Computed values

SevenNet-l3i5 (machine-learned potential) run on ScGa3O6 (Cm) finished: volume = 11.6 Å³/atom
r2SCAN run on Hf5Ga3 (P63/mcm), +2.4% biaxial strain in the (0001) plane finished: volume = 20.0 Å³/atom [measured: unstrained Hf5Ga3 (P63/mcm): volume = 19.48 Å³/atom (diffraction)]
LDA run on ZnSnO2 (P4mm), at 6 GPa finished: volume = 13.6 Å³/atom
PBEsol run on NaLaZr2O6 (I-42m), at 4 GPa finished: volume = 13.1 Å³/atom
MACE-MPA-0 (machine-learned potential) run on CoNiGe2 (Pmc21) finished: volume = 13.5 Å³/atom
PET-MAD-S 1.6 (machine-learned potential) run on ZrTiV2Si4 (Pmmm) finished: volume = 14.4 Å³/atom
r2SCAN+D4 run on CsCl-type LiAg (Pm-3m), +2% uniaxial strain along [110] finished: volume = 15.4 Å³/atom [measured: unstrained LiAg (Pm-3m): volume = 15.90 Å³/atom (diffraction)]
MACE-MPA-0 (machine-learned potential) run on ZnIn2Se4 (I-4) finished: volume = 28.6 Å³/atom [measured: volume = 26.60 Å³/atom (diffraction)]
vdW-DF run on ZrPdS4 (P2/m), +2.4% biaxial strain in the (100) plane finished: volume = 23.2 Å³/atom
PBE run on In2GaSb3 (I-4m2), +3% biaxial strain in the (001) plane finished: volume = 35.3 Å³/atom
BLYP run on Nb2CrSe4 (C2/m), -1% uniaxial strain along [100] (remark: doubtful) finished: volume = 20.5 Å³/atom [measured: unstrained Nb2CrSe4 (C2/m): volume = 19.17 Å³/atom (diffraction)]
ADP (force field) run on TaCu (R-3m), +2.25% biaxial strain in the (0001) plane (remark: doubtful: it relaxed to a cell whose proportions differ from the given one's by over 8%) finished: volume = 16.5 Å³/atom
PBE+U run on beta-trilithium vanadate finished: volume = 11.0 Å³/atom [measured: volume = 10.65 Å³/atom (diffraction)]
SevenNet-0 (machine-learned potential) run on Co2PdPtNi2 (P3m1) finished: volume = 12.7 Å³/atom
r2SCAN run on Sc4GaN5 (Immm) finished: volume = 11.0 Å³/atom
PBEsol run on Ga5AlN6 (P3m1), +2.4% biaxial strain in the (0001) plane finished: volume = 11.6 Å³/atom